{"compound": "Ta2WSiC4", "space_group": "#156", "system": "biaxial ε∥ = +0.8%, (0001) plane", "method": "DFT-PBEsol", "remark": "without LO-TO splitting", "highest optical phonon frequency at Γ [cm-1]": 717}
{"compound": "γ′-Ni3Al", "space_group": "#221", "system": "biaxial ε∥ = +1.6%, (001) plane", "method": "MACE-MPA-0 (machine-learned potential)", "average volume per atom [Å^3/atom]": 11.4}
{"compound": "anatase HfO2", "system": "+1% [001] uniaxial strain", "method": "PBE0", "theoretical bandgap energy [eV]": 6.90, "measured": "unstrained HfO2 (monoclinic, P21/c): band gap = 5.7 eV"}
{"compound": "Mg2Hg4Se5Te", "space_group": "#156", "method": "PET-OMAD-S (machine-learned potential)", "average volume per atom [Å^3/atom]": 28.9}
{"compound": "Ca3Pd2", "space_group": "#71", "method": "PET-OMAD-S (machine-learned potential)", "bulk modulus B [GPa]": 45}
{"compound": "Hf2InN", "space_group": "R3m", "method": "DFT-PBEsol", "Drude plasma frequency for light polarized along c [eV]": 3.059, "orientation-averaged ρλ product [10⁻¹⁶ Ω m²]": 17.16, "basal-plane ρλ [10⁻¹⁶ Ω m²]": 15.44, "c-axis resistivity–mean free path product [10⁻¹⁶ Ω m²]": 22.10, "total energy with respect to the P63/mmc structure [meV/atom]": 15.47, "isotropic Poisson ratio (VRH)": 0.239}
{"compound": "NiGe", "space_group": "#129", "method": "HISS", "average volume per atom [Å^3/atom]": 12.6, "measured": "NiGe (Pnma): volume = 13.40 Å³/atom (diffraction)"}
{"compound": "Ba2CuZn", "space_group": "R3m", "system": "at 3 GPa", "method": "SevenNet-l3i5 (machine-learned potential)", "min. optical phonon freq. at Γ (imag. as negative) [cm-1]": 57.12}